wurtzite InP (+4.5% uniaxial strain along [0001]) was studied in Vashishta (force field) (remark: without LO-TO splitting), where its top zone-centre optical mode equals 330 cm-1. Measurements on unstrained InP (zinc blende, F-43m) find a highest zone-centre phonon of 305 cm⁻¹ (single crystal, 300 K, Raman scattering).
Within PBEsol, C14 TiZn2 (P63/mmc) (remark: doubtful) is found to have an electronic density of states near the Fermi level (within about 0.4 eV) of 1.094 states/eV per atom.
Within LDA, Be2BiCl (P3m1) is found to have a cell volume per atom of 19.8 Å^3/atom.
Within MACE-MPA-0 (machine-learned potential), BiSb (P21/m) is found to have a modulus of rigidity (Hill average) of 10.52 GPa and a modulus of elasticity (Hill average) of 28.34 GPa.
Within PBE+D3(BJ), ordered NbMoS1.5Se2.5 (P3m1) is found to have a theoretical electronic band gap of 0.00 eV.
ordered Mg0.5Zn0.5Al2O4 (F-43m) was studied in PBEsol, where its E_form equals -2.92 eV/atom.
Within PBE, AuBiOSe (R3m) is found to have a cell volume per atom of 20.3 Å^3/atom.
Sn2SSe3 (P3m1) was studied in optB88-vdW, where its cell volume per atom equals 25.7 Å^3/atom.